DFT results

## NbW3Se8 (Pmm2)
r2SCAN+D3(BJ) results
E_f: -0.70 eV per atom

## Cs2Sn2Br3I3 (Pmmm), -1.5% biaxial strain in the (001) plane
DFT-PBE results
unit-cell parameter a: 5.798 Å
b: 6.055 Å
unit-cell parameter c: 12.70 Å
calculated density: 4.184 g/cm3
average distance from each atom to its closest neighbor: 3.236 Å
shortest Cs–neighbor distance in the first coordination shell: 4.193 Å

## Sr2TiNbSe6 (P4/mmm)
SevenNet-0 (machine-learned potential) results
remark: without LO-TO splitting
ω_max(Γ): 192 cm^-1

## PdCoNi6 (P4/mmm)
PET-OMat-S (machine-learned potential) results
remark: without LO-TO splitting
ω_max(Γ): 275 cm^-1

## CuSn2SbBr8 (P4mm)
rev-vdW-DF2 results
E_f: -0.63 eV per atom

## 1T-HfSe2 (P-3m1), under biaxial strain of +3% in the (0001) plane, other dimensions fixed
PET-OMat-S+D3(BJ) (machine-learned potential) results
lowest ω_opt(Γ) (< 0 if imaginary): 82.57 cm^-1

## Sc2YAl3O9 (Cmmm)
DFT-PBE results
maximum first-shell Al–neighbour separation r_max: 1.869 Å

## LiCl (P6_3mc), at p = 4 GPa
PBE+D3(BJ) results
computed electronic band gap: 6.27 eV
experimental value: LiCl (rock salt, Fm-3m) at ambient pressure: band gap 9.4 eV (mostly low-temperature values)

## Al6N5P (P3m1)
DFT-PBE results
average DOS within approximately ±0.4 eV of the Fermi level: 0.063 states/eV per atom

## SbSn2 (P2), constrained to the PbSn2 lattice
DFT-PBEsol results
remark: doubtful
average DOS within approximately ±0.4 eV of the Fermi level: 0.530 states/eV per atom

## NbP (Fm-3m)
DFT-PBEsol results
remark: doubtful
Fermi-surface average of v_F: 6.139 10⁵ m/s

## HfNF (F-43m)
PET-MAD-S 1.6+D3(BJ) (machine-learned potential) results
remark: without LO-TO splitting
ω_max(Γ): 571 cm^-1

## hexagonal WSi2 (P6_222)
DFT-r2SCAN results
mean atomic volume: 13.4 Å³ per atom
experimental value: WSi2 (I4/mmm): volume 13.48 Å³/atom (diffraction)

## In2Al3SbAs4 (Cm)
DFT-r2SCAN results
computed electronic band gap: 0.70 eV

## SnSi6Ge7 (R3m), ε_[0001] = +1%, uniaxial
DFT-PBEsol results
unit-cell parameter a: 3.960 Å
unit-cell parameter c: 69.00 Å
calculated density: 4.231 g/cm3
average distance from each atom to its closest neighbor: 2.421 Å
shortest Ge–neighbor distance in the first coordination shell: 2.389 Å
maximum first-shell Ge–neighbour separation r_max: 2.650 Å

## CdHgSe2 (Pmn21)
DFT-PBEsol results
mean atomic volume: 28.6 Å³ per atom